Formula, Space group, System, experiment, Theory, Remark, Result
AgAl, "P4/mmm, #123", -, AgAl (R-3m): volume 17.18 Å³/atom (diffraction), GGA-PBEsol, -, volume per atom 16.2 Å3/atom
NbSn, "P2_13, #198", -, -, optPBE-vdW, -, density of states within about 0.2 eV of the Fermi energy 0.536 states/eV per atom
Ti5MoAl2C4, "P-3m1, #164", -, -, GGA-PBEsol, -, minimum optical phonon frequency ω_min at the Γ point (imaginary modes negative) 73.22 cm^-1; phonon-limited basal-plane resistivity at room temperature 27.61 μΩ cm; phonon contribution to the c-axis resistivity at room temperature 76.70 μΩ cm; λ_e-ph 0.273; mean free path l_e of conduction electrons at room temperature 7.523 nm
MgZn2Se3, "Cm, #8", -, -, r²SCAN+D3(BJ), -, hole effective mass m_h* harmonically averaged over directions 0.387 mₑ; ΔE_mix vs. R3m MgSe and R3m ZnSe 14.41 meV per atom
PbH2CdO2Cl2, "P3m1, #156", -, -, rev-vdW-DF2, -, volume per atom 16.7 Å3/atom
CsGeH3, "R3m, #160", -, -, GW (G0W0@r²SCAN), -, theoretical E_g 3.21 eV
Hf4Cr, I4/m, -, -, HSE, -, density of states within about 0.2 eV of the Fermi energy 0.646 states/eV per atom; Voigt–Reuss–Hill shear modulus 51.22 GPa; Young's modulus (Voigt–Reuss–Hill average) 133.3 GPa; second-order elastic constant C11 179.8 GPa; second-order elastic constant C12 79.76 GPa; second-order elastic constant C13 62.43 GPa
4H-zinc sulphide, "P6_3mc, #186", -1% uniaxial strain along [0001], "unstrained ZnS (4-layer polytype, P63mc): volume 19.81 Å³/atom (diffraction)", Stillinger-Weber (force field), -, volume per atom 19.7 Å3/atom
InAl5N4As2, "R3, #146", +1.6% biaxial strain in the (0001) plane, -, GGA-PBEsol, -, volume per atom 16.1 Å3/atom
ordered Ga0.25Al0.75N, "Cm, #8", -1% biaxial strain in the (001) plane, "Ga0.25Al0.75N (alloy, wurtzite, P63mc): band gap 5.25 eV (film, 300 K, deep-UV photoluminescence)", optB86b-vdW, -, "theoretical direct gap E_g,dir 3.674 eV"
LiAgHgSiSe3Te, "P1, #1", -, -, PET-OMat-S (machine-learned potential), -, formation energy from the elements -0.44 eV atom⁻¹
Ta2S5, "Cmmm, #65", -, -, r²SCAN+D3(BJ)-ATM, -, formation energy from the elements -0.83 eV atom⁻¹
Cd2SnS2Se, "P3m1, #156", on the lattice of Pb2SnS2Se, -, GGA-PBEsol, "doubtful: a control may not isolate what it is meant to, or may not be quite as described", minimum optical phonon frequency ω_min at the Γ point (imaginary modes negative) -36.55 cm^-1
aluminium telluride, "R-3m, #166", -, "Al2Te3 (hexagonal, P63mc): density 4.5 g/cm³", r²SCAN+rVV10, -, density 5.306 g/cm3; average nearest-neighbor distance 2.746 Å; lattice constant a 4.005 Å; unit-cell edge length c 29.53 Å; mean Al-site bond distance (CN = 6) 2.836 Å
Sc2InN, P63/mmc, on the lattice of Y2InN, -, HSE, -, density of states within about 0.2 eV of the Fermi energy 0.536 states/eV per atom
SrIn2P2, "R-3m, #166", -, -, GGA-PBEsol, doubtful: the gap is so narrow that the bands may be inverted, electron band mass 0.05 mₑ